DFT results

Q: What does HISS+SOC give for O12 W1 Y6 (space group R-3)?
A: The theoretical E_g is 5.2 eV.

Q: What does CAM-B3LYP give for alpha-NaAlO2?
A: The theoretical E_g is 10.3 eV.

Q: What does rVV10 give for Hf2ZrSnS8 (space group C2/m)?
A: The theoretical E_g is 0.0 eV.

Q: What does HSE12 give for Cu2 S3 Sn1 (space group Imm2)?
A: The theoretical E_g is 1.0 eV.

Task: estimate the evGW@r²SCAN result for Hf1 O3 Zn1 (space group R3c).
Answer: theoretical E_g 6.2 eV

Task: estimate the hybrid DFT (HSE06) result for Al1 Au1 Zr1 (space group F-43m) ((001) biaxial strain, ε = +2%).
Answer: theoretical E_g 0.7 eV

Q: What does HISS give for Ge3 Mg2 (space group Pnnm)?
A: The theoretical E_g is 0.0 eV.

Q: What does evGW0@r²SCAN give for Li3 P1 Se4 (space group Pmn21)?
A: The theoretical E_g is 3.8 eV.

Task: estimate the DFT (PBEsol) result for CrRe3Fe2Al2 (space group Fmmm).
Answer: theoretical E_g 0.0 eV

Q: What does hybrid DFT (HSE06) give for Hf4 Mg3 Zr2 (space group P-1) (under an applied pressure of 3 GPa)?
A: The theoretical E_g is 0.0 eV.

Task: estimate the DFT (LDA) result for Lu2CuO4 (space group Cmce).
Answer: theoretical E_g 0.0 eV

Task: estimate the HSEsol result for Al3 Ti1 (space group Fmmm).
Answer: theoretical E_g 0.0 eV
As measured, Al3 Ti1 (phase not stated) has a band gap of 0 eV (metallic, no gap).

Q: What does HISS give for Ga6P4AsSb (space group P3m1) (on the lattice of In6P4AsSb)?
A: The theoretical E_g is 0.0 eV.

Task: estimate the optPBE-vdW result for WMoIrCo (space group Pmmm) (+2.4% biaxial strain in the (001) plane).
Answer: theoretical E_g 0.0 eV

Q: What does DFT (r2SCAN) give for Au2 Ca1 S3 Sn1 Te1 (space group Cm)?
A: The theoretical E_g is 1.1 eV.

Task: estimate the MS2 result for Mg3 Pb1 S1 Se2 Te1 (space group Cm).
Answer: theoretical E_g 2.0 eV

Q: What does PBE0+SOC give for Ag4 S4 Ti1 (space group I-42m) (at the lattice parameters of Ag4TiSe4)?
A: The theoretical E_g is 2.8 eV.

Task: estimate the DFT (LDA) result for Ag2 Pd1 Sc3 (space group P4/mmm).
Answer: theoretical E_g 0.0 eV

Q: What does rVV10 give for Ga2 Ni1 S4 (space group C2/m) (under uniaxial strain of -4.5% in the [010] direction, other dimensions fixed)?
A: The theoretical E_g is 0.0 eV.
As measured, unstrained Ga2 Ni1 S4 (P-3m1) has a band gap of 1.6 eV (0 K, indirect absorption edge against temperature).

Task: estimate the WC result for Cu1 Hf2 Ru1 (space group Fm-3m).
Answer: theoretical E_g 0.0 eV

Q: What does r²SCANh give for Ag1 Br1 I5 Na2 Y1 (space group P1)?
A: The theoretical E_g is 4.1 eV.

Q: What does DFT (r2SCAN) give for diamond-cubic Ge (space group Fd-3m) (at 2 GPa)?
A: The theoretical E_g is 0.5 eV.

Q: What does hybrid DFT (HSE06) give for Cd1 O1 (space group R3m) (-1% [0001] uniaxial strain)?
A: The theoretical E_g is 1.1 eV.
As measured, unstrained Cd1 O1 (Fm-3m) has a band gap of 0.8 eV.

Task: estimate the DFT (LDA) result for H4 K1 Mg1 Rb1 (space group I4mm) (under an applied pressure of 5 GPa).
Answer: theoretical E_g 3.3 eV

Task: estimate the hybrid DFT (HSE06) result for In2 Se1 (space group P-3m1) ((11-20) biaxial strain, ε = -1.5%).
Answer: theoretical E_g 0.0 eV

Task: estimate the DFT (r2SCAN) result for Ca2 O4 Sn1 (space group Pbam) ((001) biaxial strain, ε = +3%).
Answer: theoretical E_g 3.4 eV
In experiments on unstrained Ca2 O4 Sn1 (Pbam), the band gap is 5.05 eV.

Q: What does evGW0@r²SCAN give for alpha-MgSO4?
A: The theoretical E_g is 9.7 eV.

Q: What does DFT (r2SCAN) give for cadmoselite (CdSe)?
A: The theoretical E_g is 1.1 eV.
In experiments on it, the band gap is 1.73 eV (wurtzite, at Γ).

Task: estimate the r²SCAN+rVV10+SOC result for Ba1 Ni1 Pt2 (space group R-3m).
Answer: theoretical E_g 0.0 eV

Task: estimate the DD-RSH-CAM result for CsRbLi2Se2 (space group P4mm).
Answer: theoretical E_g 4.0 eV

Task: estimate the HSE12s result for C1 Mo1 N1 Nb1 (space group P-6m2).
Answer: theoretical E_g 0.0 eV

Task: estimate the hybrid DFT (HSE06) result for B1 Nb2 Sb1 (space group P63/mmc) (at the lattice parameters of Nb2BAs).
Answer: theoretical E_g 0.0 eV